Simulation summary

According to PBE, the (001) surface of rock-salt VC (Fm-3m) (10.4 Å film) has a work function Φ of 4.27 eV. Experiment gives VC (Fm-3m) a work function of 3.85 eV (298 K). According to PBE, C1 Ge3 Si3 Sn1(0 1 0) (Cm) (5.8 Å film) has a work function Φ of 4.75 eV. At the PBE+rVV10L level, the (010) surface of TiW (Cmmm) (6.8 Å film) shows a work function Φ of 4.78 eV. At the WC level, the (100) surface of WGeSi (I4mm) (8.2 Å film) shows a work function Φ of 4.70 eV. At the PBE level, Ni1 Pt1 V1(1 1 0) (Pmmm) (6.4 Å film) shows a work function Φ of 4.85 eV. At the PBEsol level, pyrite-type palladium diselenide(0 1 0) (9.5 Å film) shows a work function Φ of 4.81 eV. Experiment gives PdSe2 (puckered pentagonal layered, Pbca) a work function of 4.88 eV (film, 20 layers, Kelvin probe force microscopy). At the r2SCAN level, NaCl-type gadolinium monosulfide(1 1 0) (9.8 Å film) (remark: not the ground state) shows a work function Φ of 3.09 eV. At the LDA level, a sheet of 1T-VS2 (P-3m1) (4 layers) shows a work function Φ of 5.74 eV. According to PBE, the (110) surface of Ta2NbRu3 (P4/mmm) (8.7 Å film) has a work function Φ of 4.54 eV. At the revPBE+D3(BJ) level, a (001)-oriented slab of NaTl (sodium thallide) (about 8 Å thick, with Mg for the outermost Na) shows a work function Φ of 3.59 eV. According to LDA, a (001)-oriented slab of Ag1 Ti2 (about 12 Å thick, with Hf for the outermost Ti) has a work function Φ of 4.45 eV. At the PBEsol level, a (001)-oriented slab of BaSi (barium monosilicide) (about 10 Å thick, with Sr for the outermost Ba) shows a work function Φ of 3.02 eV.